Simulation summary

crystal; space group; case; method; remark; average volume per atom [Å^3/atom]; experiment
Ti2CrN; P-3m1; -; r²SCAN; -; 12.8; -
CuAuTiHf; P4mm; -; HSE06; -; 16.8; -
Heusler AlCo₂Ti; -; uniaxially strained by +1% along [110]; GGA-PBEsol; -; 12.0; -
GaBNAs; P6̄m2; under 1.5 GPa; HSE06+D3; -; 15.6; -
Al₂GaScN₄; P3m1; uniaxially strained by -1.5% along [0001]; SCAN; -; 11.5; -
Na2LaBiTeS3; Pm; -; OFR2; -; 25.9; -
BaCa4Mg; P4/mmm; -; SevenNet-0 (machine-learned potential); -; 42.2; -
La2S3; Fddd; -; PET-OMat-S (machine-learned potential); -; 31.9; La2S3 (Pnma): volume = 25.78 Å³/atom (diffraction)
Mg₅SSe₄; Immm; -; GGA-PBEsol; -; 19.6; -
RuSrTeO₆; P312; -; r²SCAN; -; 14.2; -
Al₂Ti₃; R3̄m; -; SCAN+rVV10; -; 16.3; -
Sn₃Si₅; R3m; under 8 GPa; GFN1-xTB (tight binding); -; 23.4; -
AlHg₂CuTe₄; Cm; -; r²SCAN; -; 31.2; -
dicobalt nitride; Pnnm; -; rev-vdW-DF2; -; 9.0; volume = 9.52 Å³/atom (diffraction)
MgHg2Te3; Cmc21; -; TM; -; 34.2; -
La₂BaO₂; I4/mmm; -; r2SCAN-L; doubtful: the cell isn't fully relaxed; 34.1; -
Au₅Sc; P4/mmm; -; vdW-DF; doubtful: it relaxed to a cell whose proportions differ from the given one's by over 8%; 19.5; -
RhTi; Cmcm; -; GGA-PBEsol; -; 14.4; RhTi (P4/mmm): volume = 14.95 Å³/atom (diffraction)
AlInTe₂; Cm; -; r2SCAN+rVV10; -; 31.3; -
Ga4P3Sb; I-42m; -; PBEsol+D3(BJ); -; 21.8; -
MgRuO4; Pnc2; -0.8% biaxial strain in the (001) plane; LDA; -; 10.0; -
Be₂Si₂P₃Sb; C2; -; LDA; -; 17.8; -
InScN₂; R3̄m; -; LDA; -; 11.5; -
Ba₂Zn₂SiSn; P6̄m2; -; r²SCAN; -; 29.4; -